Within HSE06@PBE, BaZrS$_{3}$ (P3m1) is found to have a calculated min. direct gap of 2.504 eV. Measurements on BaZrS3 (distorted perovskite, Pnma) find a band gap of 1.85 eV (ceramic, optical measurement).

Within PBEsol, a two-dimensional structure of W$_{2}$SeTe$_{3}$ (C2/m) (1L) is found to have a calculated min. direct gap of 1.207 eV.